Computed values

crystal; symmetry; system; functional; calculated E_g [eV]; expt.
H2CdO2; P-3m1; (0001) biaxial strain, ε = +2%; GW (G₀W₀@PBEsol); 3.17; H2CdO2 (P-3m1): band gap 4.45 eV (nanostructure, 40 nm, optical absorption)
TaNbC2; R-3m; -; LDA; 0.00; -
β-SiC; -; under uniaxial strain of -3% in the [001] direction, other dimensions fixed; GW (G₀W₀@LDA); 1.93; unstrained SiC (3C, F-43m): band gap 2.36 eV (300 K)
rock-salt SrS; Fm-3m; -; rev-vdW-DF2; 2.39; band gap 4.1 eV (298 K)
AlP; F-43m; lattice parameters set to AlAs values; LDA; 1.61; unstrained AlP (sphalerite, F-43m): band gap 2.5 eV (298 K)
rock salt SrTe; -; [001] axis strained uniaxially by -2%; PBE; 1.63; unstrained SrTe (Fm-3m): smallest direct gap 3.6 eV (optical spectroscopy)
half-Heusler ScNiSb; -; under uniaxial strain of +2.4% in the [001] direction, other dimensions fixed; HSE06; 0.34; unstrained ScNiSb (F-43m): band gap 0.38 eV (Arrhenius fit of resistivity)
Mg2AgAu; P4/mmm; -; PBE; 0.00; -
CdTe; -; -; PBE+D3(BJ)+SOC; 0.44; band gap 1.5 eV (bulk)
Ga2PSb; P-4m2; lattice parameters set to In2PSb values; HSEsol; 0.00; -
defect chalcopyrite ZnAl2Se4; -; -; HSE06@PBE; 3.22; band gap 3.52 eV (13 K, optical energy gap)
Na2Zn; I4/mcm; -; PBE; 0.00; -
TiF2; Fm-3m; -; HSE06; 2.78; -
YScInN3; P3m1; -; HSE06; 2.24; -
antifluorite K2Se; -; -; HSE06@PBE; 2.95; -
TiAl3-type TaGa3; -; -; WC; 0.00; -
Au; -; (110) biaxial strain, ε = +3%; BLYP; 0.00; unstrained Au (Fm-3m): band gap 0 eV (a metal, no gap)
CdZnS2; P3m1; -; HSE06; 2.57; -
anatase (TiO2); -; at 4.5 gigapascals; r2SCAN; 2.48; TiO2 (anatase, I41/amd) at ambient pressure: band gap 3.2 eV
tetragonal PbTiO3; P4mm; -; LAK; 2.36; -
antifluorite Li2Te; -; -; PBE0; 3.84; -
MgCu2; P6/mmm; lattice parameters set to LaCu2 values; PBEsol; 0.00; unstrained MgCu2 (Fd-3m): band gap 0 eV (a metal, no gap)
zinc-blende ZnSe; F-43m; -1.6% biaxial strain in the (001) plane; HSE06@PBE; 2.40; unstrained ZnSe (F-43m): band gap 2.6 eV (300 K)
4H-Ag; P63/mmc; -; PBEsol; 0.00; Ag (phase not stated): band gap 0 eV (a metal, no gap)